Computed values

MgGeO3 (P21/m), -3% uniaxial strain along [010] | SCAN0 | calculated Eg: 6.5 eV; vs measured: unstrained MgGeO3 (Pbca): optical gap 5.68 eV (polycrystal, 295 K, diffuse reflectance)